{"formula": "FePtNi3", "sg": "Cmcm", "xc": "PET-OMat-S (machine-learned potential)", "mean atomic volume [Å³ per atom]": 12.1}
{"formula": "SnGeTe3", "sg": "P21/c", "xc": "rev-vdW-DF2", "mean atomic volume [Å³ per atom]": 33.2}
{"formula": "Mo5Cu2", "sg": "C2/m", "xc": "PET-OMat-S (machine-learned potential)", "formation enthalpy [eV/atom]": 0.31}
{"formula": "ZrPt5Cu2", "sg": "I4/mmm", "xc": "HSE06", "remark": "without LO-TO splitting", "highest Γ-point phonon frequency [cm-1]": 214}
{"formula": "Mo3RuCN", "sg": "Imm2", "xc": "PBEsol", "remark": "doubtful: the average over energy may be far from the value at the Fermi level itself, and can even change the other way", "density of states within about 0.2 eV of the Fermi energy [states/eV per atom]": 0.652}
{"formula": "Ag2ZnSc2S5", "sg": "Cm", "xc": "r2SCAN", "mean atomic volume [Å³ per atom]": 23.2}
{"formula": "Pt3Cu5", "sg": "Cmmm", "xc": "PBEsol", "remark": "doubtful", "density of states within about 0.2 eV of the Fermi energy [states/eV per atom]": 0.581}
{"formula": "RhCu11", "sg": "C2/m", "xc": "PBEsol", "K0 [GPa]": 177}
{"formula": "NbMo", "sg": "Imm2", "xc": "LDA", "mean atomic volume [Å³ per atom]": 16.1}
{"formula": "YbMn2Ge2", "sg": "I4/mmm", "case": "-0.8% biaxial strain in the (001) plane", "xc": "r2SCAN", "remark": "not the ground state; 4f moments left out", "spin polarization around the Fermi energy [%]": 1.70, "maximum local spin moment [μB]": 3.818, "strain energy [meV/atom]": 1.137, "average in-plane stress (σxx + σyy)/2 (tensile > 0) [GPa]": -1.090, "measured": "unstrained YbMn2Ge2 (I4/mmm): ordered moment = 3.03 μB (powder, for Mn, 10 K, neutron diffraction)"}
{"formula": "Sc4AsTeSe3", "sg": "P1", "case": "P1 atomic arrangement", "xc": "r2SCAN", "formation enthalpy [eV/atom]": -1.70}
{"formula": "ZrTi2Pt3Si3", "sg": "P3m1", "case": "+2% biaxial strain in the (0001) plane", "xc": "r2SCAN", "orientationally averaged effective hole mass (harmonic average) [m_0]": 0.600, "strain energy [meV/atom]": 13.27, "average in-plane stress (σxx + σyy)/2 (tensile > 0) [GPa]": 6.019}
{"formula": "SbICl6", "sg": "P-421m", "xc": "SevenNet-l3i5+D3(BJ) (machine-learned potential)", "lowest q = 0 optical phonon frequency ν_opt (minus sign if imaginary) [cm-1]": 21.14}
{"formula": "MnFe4Co4Ni", "sg": "P4mm", "xc": "PET-OMat-S (machine-learned potential)", "elastic modulus C44 [GPa]": 96.26, "Poisson's ratio νH in the Hill approximation": 0.315, "longitudinal acoustic velocity (polycrystalline average) [km s⁻¹]": 4.931, "speed of sound (shear waves, polycrystal) [km s⁻¹]": 2.566, "Debye temperature derived from elastic moduli [K]": 382.7}
{"formula": "TiSiC2", "sg": "P63mc", "xc": "PBEsol", "theoretical band gap Eg [eV]": 0.99}
{"formula": "ReCo2Si", "sg": "Fm-3m", "xc": "r2SCAN", "remark": "doubtful; without LO-TO splitting", "highest Γ-point phonon frequency [cm-1]": 280}
{"formula": "Fe2Pt3Al", "sg": "Cmmm", "case": "opposite spins on successive (100) layers", "xc": "MS0", "magnetic moment [Bohr magnetons per atom]": 0.00}
{"formula": "YAl5B2N8", "sg": "P3m1", "xc": "PET-OMat-S (machine-learned potential)", "lowest q = 0 optical phonon frequency ν_opt (minus sign if imaginary) [cm-1]": -63.07}
{"formula": "Cu2PbSe2Te", "sg": "Imm2", "xc": "r²SCAN+rVV10", "mean atomic volume [Å³ per atom]": 25.5}
{"formula": "HfPd3Si5", "sg": "Imm2", "xc": "r2SCAN", "mean atomic volume [Å³ per atom]": 16.9}
{"formula": "LiZrPdIn", "sg": "P4/nmm", "case": "on the lattice of LiZrNiIn", "xc": "vdW-DF", "theoretical band gap Eg [eV]": 0.00}
{"formula": "BaSrHg2Sb2", "sg": "P-3m1", "case": "at 6 GPa", "xc": "SOGGA", "mean atomic volume [Å³ per atom]": 26.3}
{"formula": "Ir7Co", "sg": "I4/mmm", "xc": "MACE-MPA-0 (machine-learned potential)", "Hill shear modulus [GPa]": 218.0, "E_Hill [GPa]": 551.5, "highest phonon frequency at q = 0 for the cell used in the calculation [cm-1]": 189.3, "Poisson's ratio νH in the Hill approximation": 0.265, "longitudinal acoustic velocity (polycrystalline average) [km s⁻¹]": 5.740, "speed of sound (shear waves, polycrystal) [km s⁻¹]": 3.247}
{"formula": "Mn3Fe3Pt2Ni2", "sg": "P4mm", "xc": "LDA", "remark": "doubtful: it includes the strain energy of another functional's geometry", "formation enthalpy [eV/atom]": 0.08}